Computed values

[SCAN] GaLiGe [P6₃mc] (remark: doubtful): DOS within ~0.2 eV of EF = 0.065 states/eV per atom
[PET-MAD-S 1.6 (machine-learned potential)] Hg₂MgLi₄Ge [R3m]: ΔEf = -0.30 eV per atom
[r²SCAN] WNbO4 [Cmmm], (010) surface, 7.0 Å film: DOS within ~0.2 eV of EF = 0.428 states/eV per atom
[HSE06] In5GaAl4Sb10 [Pm] (remark: doubtful: it includes the strain energy of another functional's geometry): excess enthalpy over a mechanical mixture of Cm Ga₃Al₂Sb₅ and Cm In₃Al₂Sb₅ = 2.680 meV/atom
[LDA] Hg4Se3S [P-43m]: ΔEf = -0.20 eV per atom
[MACE-MPA-0 (machine-learned potential)] In₂AuNi₂ [P3m1]: ΔEf = -0.16 eV per atom
[PBE] tin(IV) oxide (SnO₂) [P4₂/nmc]: unit-cell parameter a = 3.593 Å, c-axis lattice parameter = 5.532 Å, crystallographic density Dx = 7.009 g/cm³, average nearest-neighbour interatomic distance = 2.045 Å, average distance between Sn and its 4 nearest neighbours = 2.045 Å [lab value: SnO2 (P42/mnm): density 7 g/cm³ (288 to 298 K)]
[PBE] ScNbC2 [R-3m], neutral Nb vacancy, under -0.5% of biaxial strain in the (0001) plane ({111} on the underlying cubic axes), 28-atom cell: mean outward relaxation of the nearest neighbours around the defect = 0.110 Å, max. displacement of host atoms = 0.120 Å
[r2SCAN+D3(BJ)] Sn₂S₂SeTe [P1], arsenic replacing sulfur (site 4 of 4), 1 out of 8: unit-cell parameter a = 3.836 Å, b = 6.793 Å, c-axis lattice parameter = 12.58 Å, mean dopant–neighbour distance over the 3 closest atoms = 2.695 Å, relative change in volume per atom = -0.433 %
[r²SCAN] InGaBAlP4 [Pm]: ΔEf = -0.32 eV per atom
[PET-OMat-S (machine-learned potential)] boron nitride (BN) [P-6m2], nanosheet, 1-layer (remark: doubtful: it includes the strain energy of another functional's geometry): cleaving energy = -0.08 J m-2
[PBE0@PBE] orthorhombic GeS [Pnma]: calculated bandgap = 2.29 eV [lab value: band gap 1.59 eV (single crystal, room-temperature absorption)]
[r²SCAN] (11-20)-oriented NbSiC₂ surface [P3m1], 4.8 Å slab: VBM depth below vacuum = 4.74 eV
[HSE06] CdCl2 [Pnnm], (001) surface, 5.8 Å film: VBM depth below vacuum = 8.18 eV
[RPBE] GeSiN₂O [Cm]: calculated maximum bandgap in the neighbourhood of the Fermi energy = 3.578 eV, calculated E_gap (HOMO-LUMO) = 3.578 eV
[revPBE+D3(BJ)] Na2Te [Fm-3m], (110) surface, 12.9 Å film (remark: doubtful: it includes the strain energy of another functional's geometry): surface energy per unit area = 0.47 J m-2
[PBE] wurtzite aluminum monophosphide, neutral aluminum-site vacancy, simulation box of 36 atoms (remark: doubtful: the moment doesn't fit the electron count, so bands are partly filled on this k-mesh): net spin magnetisation per cell = 1.499 Bohr magnetons, max. atomic spin moment ms = 0.257 Bohr magnetons
[HSEsol] orthorhombic perovskite barium titanium oxide, biaxially strained by +0.5% in the (001) plane: calculated maximum bandgap in the neighbourhood of the Fermi energy = 3.808 eV, calculated E_gap (HOMO-LUMO) = 3.808 eV [lab value: unstrained BaTiO3 (tetragonal, P4mm): band gap 3.3 eV]
[LAK] InAl₅N₆ [P2/m], neutral nitrogen-site vacancy (site 3 of 4), 24-atom cell, chemical potentials of the pure elements (remark: doubtful: it includes the strain energy of another functional's geometry): E_f = 4.66 eV
[PBE] zinc-blende CdS [F-43m]: calculated bandgap = 1.04 eV [lab value: band gap 2.4 eV (sphalerite)]
[PBEsol] Na2InGa3O6, sheet: calculated bandgap = 0.81 eV
[PBE] (001)-oriented Ni₂Pt surface [Immm], 15.5 Å slab: calculated bandgap = 0.00 eV
[PBE+D3] paratellurite (tellurium(IV) oxide): cell volume per atom = 15.1 Å³ per atom [lab value: volume 14.70 Å³/atom (diffraction)]
[HSE06@PBE] (100)-oriented GeSiO₄ surface [Cmmm], 9.2 Å slab: VBM depth below vacuum = 9.21 eV